| Formula | Space group | Case | Theory | Remark | Result | experiment |
|---|---|---|---|---|---|---|
| Ta3V4 | #139 | - | PBEsol | - | elastic tensor component C33 288.6 GPa; elastic tensor component C44 39.46 GPa; Poisson's ratio (Hill) 0.389; polycrystalline longitudinal sound velocity 4.735 km/s; transverse sound velocity vt of the polycrystalline aggregate 2.022 km/s; Debye temperature from elastic constants 275.8 K | - |
| barium metastannate | #148 | - | r2SCAN | - | incompressibility 104 GPa | BaSnO3 (cubic, Pm-3m): bulk modulus = 145.87 GPa (ceramic, 298 K, about 95% dense, derived from measured E and G) |
| triiron aluminide | #225 | -1.2% uniaxial strain along [111] | HSE06 | doubtful: the cells may be in different spin or electronic states, so their differences needn't come from the stated change | magnetic moment per atom 2.11 μ_B/atom | unstrained Fe3Al (Fm-3m): saturation moment per atom = 1.3 μB |
| gallium monosulfide | #164 | - | PET-OMAD-S+D3(BJ) (machine-learned potential) | - | polycrystalline shear modulus in the Voigt-Reuss-Hill approximation 25.91 GPa; Young's modulus (Voigt–Reuss–Hill average) 64.29 GPa; elastic tensor component C11 115.2 GPa; elastic tensor component C12 33.05 GPa; elastic tensor component C13 16.09 GPa; elastic tensor component C33 48.89 GPa | - |
| AlGa3S4Cl4 | Cm | - | r2SCAN+D3(BJ) | - | effective mass of electrons 0.44 m0 | - |
| As3GaIn3P | #8 | -2% biaxial strain in the (001) plane | r2SCAN | - | strain energy Es 7.469 meV/atom; mean in-plane stress (negative in compression) -2.290 GPa | - |
| cubic calcium difluoride | - | +0.5% uniaxial strain along [111] | r2SCAN | - | V/N 13.4 A^3/atom | unstrained CaF2 (Fm-3m): volume = 13.58 Å³/atom (diffraction) |
| ordered PbS0.75Te0.25 | #65 | - | HSE06 | doubtful: it includes the strain energy of another functional's geometry | formation enthalpy -0.49 eV/atom | - |